First-principles data

Formula; Symmetry; Case; Functional; Remark; Result; measured
CdInAlO4; No. 160; -; PBE+D3; -; calculated E_gap 0.89 eV; -
Ga2AlBi3; P63mc; -; PET-OMat-S (machine-learned potential); -; bulk modulus B 36 GPa; -
MgInGa; No. 119; -; DFT-PBEsol; -; "N(E) within ~0.2 eV of E_F 0.441 states/eV per atom; average Fermi velocity 12.35 10⁵ m/s"; -
Ta4WTi2C7; No. 8; (001) plane strained biaxially by -2.4%; PBEsol+SOC; doubtful: the average over energy may be far from the value at the Fermi level itself, and can even change the other way; N(E) within ~0.4 eV of E_F 0.321 states/eV per atom; -
Mn2CoMoO6; No. 146; -; DFT-r2SCAN; -; magnetic moment 1.30 μB/atom; -
In; No. 221; -; DFT-PBEsol; -; volume 27.2 Å³/atom; In (I4/mmm): volume 25.49 Å³/atom (diffraction)
ordered GaP0.5As0.25Sb0.25; No. 160; -; GFN1-xTB (tight binding); doubtful: the cell is unstable against strain in DFT; "VRH shear modulus G 23.91 GPa; VRH-averaged elastic modulus E 63.54 GPa; elastic modulus C11 94.21 GPa; elastic modulus C12 54.46 GPa; elastic modulus C13 34.78 GPa; elastic modulus C33 120.5 GPa"; -
In3AlO6; R3; +1.6% biaxial strain in the (0001) plane; SevenNet-l3i5 (machine-learned potential); -; volume 12.2 Å³/atom; -
Na; Im-3m; at 6 GPa; PW91; -; volume 25.2 Å³/atom; Na (Im-3m) at ambient pressure: volume 37.71 Å³/atom (5 K, diffraction)
WReS4; No. 187; at 6 GPa; r2SCAN+rVV10; -; "a 3.130 Å; unit-cell parameter c 11.64 Å; ρ 8.380 g/cm³; average nearest-neighbor distance ⟨d_NN⟩ 2.386 Å"; -
In2GaPAs2; No. 115; (001) plane strained biaxially by +1%; PET-MAD-S 1.6+D3(BJ) (machine-learned potential); -; volume 25.4 Å³/atom; -
VWC2; No. 25; -; DFT-PBEsol; -; "N(E) within ~0.2 eV of E_F 0.734 states/eV per atom; average Fermi velocity 3.036 10⁵ m/s; VRH shear modulus G 203.8 GPa; VRH-averaged elastic modulus E 510.9 GPa; Poisson's ratio (Voigt–Reuss–Hill average) 0.254; polycrystalline longitudinal sound velocity 7.468 km/s"; -
ScInAlN3; C2/m; -; WC; doubtful; harmonic mean of the directional hole effective masses 0.595 m0; -
PtRhCu2; No. 12; -; DFT-PBEsol; -; average nearest-neighbor distance at the 12-coordinate Rh site 2.636 Å; -
ordered Sn0.25Si0.75O2; No. 10; (001) plane strained biaxially by -0.8%; rigid-ion Morse (force field); -; "energy difference ΔE with respect to the unstrained lattice 1.711 meV per atom; mean in-plane stress (negative in compression) -3.766 GPa"; -
rock-salt BaS; Fm-3m; -; DFT-PBE; -; volume 33.5 Å³/atom; volume 32.58 Å³/atom (diffraction)
SrCaSn2O6; I-42m; -; optB88-vdW; doubtful; harmonic mean of the directional hole effective masses 1.507 m0; -
ordered Hf0.5Zr0.5O2; No. 115; at the lattice parameters of HfTiO4; vdW-DF; -; harmonic mean of the directional hole effective masses 1.006 m0; -
SbFeO3; No. 160; uniaxially strained by -0.75% along [0001]; r2SCAN+rVV10; -; electron effective mass m* 2.63 m0; -
Al2AsN; No. 8; (010) plane strained biaxially by +0.5%; optB88-vdW; -; N(E) within ~0.2 eV of E_F 0.040 states/eV per atom; -
Na3CaYSe4; P-43m; -; PET-OMat-S (machine-learned potential); -; ΔE_f -1.29 eV per atom; -
LaAs3O8; No. 8; at 3 GPa; DFT-PBEsol; -; "a 13.40 Å; cell parameter along the b axis 3.804 Å; unit-cell parameter c 5.281 Å; ρ 6.078 g/cm³; average nearest-neighbor distance ⟨d_NN⟩ 1.877 Å; shortest O–neighbor distance in the first coordination shell 1.722 Å"; -
InGa5N6; No. 8; -; DFT-r2SCAN; -; electron effective mass m* 0.15 m0; -
ordered MoSe0.5Te1.5; -; 2D sheet, +1% uniaxial strain along the shortest lattice vector; DFT-HSE06; -; calculated smallest direct gap 1.608 eV; -